DFT results

Crystal	Space group	Case	Method	Remark	Result	experimental value
Mo₂ScSn₆	C222, orthorhombic	-	r2SCAN	-	density ρ 8.50 g/cm³; cohesive energy per atom 3.85 eV per atom; D(E_F) 0.459 per eV per atom	-
Ca2ThI6	P3m1	-	r2SCAN+rVV10	-	density ρ 5.12 g/cm³; formation energy ΔE_cp relative to the most competing phases 34 meV per atom; cohesive energy per atom 3.79 eV per atom	-
As₂CdO₆	P3̄1m, trigonal	-	r2SCANh	-	V/N 11 Å^3/atom	volume = 10.91 Å³/atom (293 K, diffraction)
Ga₂I₈Pt	C2/m, monoclinic	-	HSE06	-	calculated smallest direct gap 2.70 eV	-
CaCl₄KNa	Imma, orthorhombic	-	r2SCAN+rVV10	-	density ρ 1.92 g/cm³; formation energy ΔE_cp relative to the most competing phases 72 meV per atom; cohesive energy per atom 3.78 eV per atom	-
AsReTe	Pmn2₁, orthorhombic	without spin polarization	r2SCAN	-	density ρ 10.72 g/cm³; cohesive energy per atom 4.25 eV per atom	-
Bi₂K₂NaY	P4̄m2, tetragonal	-	r2SCAN+rVV10	-	density ρ 4.53 g/cm³; formation energy ΔE_cp relative to the most competing phases 24 meV per atom; cohesive energy per atom 2.78 eV per atom	-
ZrFeSb	F-43m	-	PBE	-	density ρ 7.63 g/cm³; formation energy ΔE_cp relative to the most competing phases 36 meV per atom; cohesive energy per atom 5.05 eV per atom; D(E_F) 0.64 per eV per atom	-
Bi₂O₆Sr	P3̄1m, trigonal	-	r2SCAN+U	-	V/N 16 Å^3/atom	volume = 15.77 Å³/atom (diffraction)
AuPd₃S₄	P4₂/m, tetragonal	-	r2SCAN	-	modulus of rigidity 32 GPa; elastic modulus (E) 88 GPa	-
Br₂CrI₄Th	C2/c, monoclinic	-	r2SCAN+U	the magnetic order is undecided	magnetic moment 0.5 Bohr magnetons per atom	-
Ge₂LiRbS₅	P222₁, orthorhombic	-	HSE06	-	calculated smallest direct gap 3.16 eV	-
O₃RhSr	Imma, orthorhombic	-	r2SCAN	-	formation energy per atom -1.8 eV per atom	-
AsAuF₈	P1̄, triclinic	-	r2SCAN+rVV10	-	density ρ 5.21 g/cm³; formation energy ΔE_cp relative to the most competing phases 22 meV per atom; cohesive energy per atom 3.18 eV per atom	-
SrC2O2N2	C2	-	r2SCAN+rVV10	-	magnetic moment 0.0 Bohr magnetons per atom	-
Au₂Mo	Immm, orthorhombic	-	r2SCAN	-	modulus of rigidity 47 GPa; elastic modulus (E) 129 GPa	-
HfSeTe	P3m1, trigonal	-	r2SCAN	-	magnetic moment 0.0 Bohr magnetons per atom	-
NpCoB4	Pbam	temperature: 1600	PET-OMat	-	thermal expansion anisotropy (α_max − α_min along the cell axes) from 300 K to 1600 K in MD with a universal potential 7.9 10⁻⁶/K	-
chalcopyrite AgAlS₂	I4̄2d, tetragonal	-	r2SCAN	-	V/N 21 Å^3/atom	volume = 20.80 Å³/atom (diffraction)
CoMnSe₂	Pmc2₁, orthorhombic	-	r2SCAN+rVV10	-	formation energy per atom -0.6 eV per atom	-
Ta3Ni6Si2	Im-3m	-	r2SCAN	-	V/N 12 Å^3/atom	-
CsORb	Pnma, orthorhombic	-	r2SCAN+rVV10	-	formation energy per atom -1.1 eV per atom	-
Co₄NiSc	F4̄3m, cubic	-	r2SCAN	-	density ρ 7.53 g/cm³; cohesive energy per atom 4.69 eV per atom; D(E_F) 0.917 per eV per atom	-
Ir₅PtSc₂	P4/mmm, tetragonal	-	r2SCAN	-	B_0 257 GPa	-